formula, symmetry, functional, average volume per atom [Å^3/atom], experiment
2H-vanadium disulfide, -, PBE+D3(BJ), 16.5, -
zinc-blende GaP, F-43m, LDA, 20.1, volume = 20.24 Å³/atom (diffraction)
aluminum antimonide (AlSb), "I4̄m2, #119", MACE-MPA-0 (machine-learned potential), 29.9, AlSb (F-43m): volume = 28.86 Å³/atom (diffraction)
ordered HgS₀.₂Te₀.₈, "Imm2, #44", PBEsol, 32.6, -
titanium tin fluoride (TiSnF₈), "Cmmm, #65", PET-MAD-S 1.6+D3(BJ) (machine-learned potential), 12.5, -
yttrium scandium aluminum oxide (Y₂ScAlO₆), "P6̄m2, #187", PBEsol, 12.5, -
ordered ZnSe₀.₅Te₀.₅, "P3m1, #156", Stillinger-Weber (force field), 25.6, -
L10 NiCu, -, r²SCAN, 10.9, -
Si₂CGe, "P3m1, #156", PBE, 15.6, -
Al₂AsN, "P4/mmm, #123", PET-OMAD-S (machine-learned potential), 13.6, -
calcium tungsten molybdenum oxide (Ca₂WMoO₈), "I4̄, #82", PET-OMat-S (machine-learned potential), 13.5, -
barium disilicide (BaSi₂), "P6/mmm, #191", PBEsol, 24.2, volume = 26.87 Å³/atom (diffraction)
Sn2Si3C4Ge, P3m1, PET-OMAD-S (machine-learned potential), 14.4, -
BiSbSe3, R3m, MACE-MPA-0+D3(BJ) (machine-learned potential), 27.3, -
L12 MnPt₃, "Pm3̄m, #221", PBEsol, 14.5, volume = 14.83 Å³/atom (diffraction)
rock-salt hafnium mononitride, "Fm3̄m, #225", PET-MAD-S 1.6 (machine-learned potential), 11.6, volume = 11.53 Å³/atom (diffraction)
ruthenium iridium oxide (Ru₃IrO₈), "P2/m, #10", r²SCAN, 10.5, -
lanthanum scandium tantalum oxide (LaScTa₂O₈), "C222, #21", PBEsol, 14.8, -
cristobalite-type germania, "P4₁2₁2, #92", SevenNet-l3i5+D3(BJ) (machine-learned potential), 14.6, GeO2 (P42/mnm): volume = 9.26 Å³/atom (diffraction)
cesium-I, -, PBE, 83.9, "volume = 110.45 Å³/atom (5 K, diffraction)"
Ga3Al2P2As3, Cm, PBEsol, 21.7, -
rock-salt VC, Fm-3m, PET-OMat-S (machine-learned potential), 9.0, volume = 9.14 Å³/atom (diffraction)
TiSnS4, Imma, PBE, 22.5, -
sodium bismuth zirconium oxide (NaBiZr₂O₆), "C2/m, #12", PBE, 17.2, -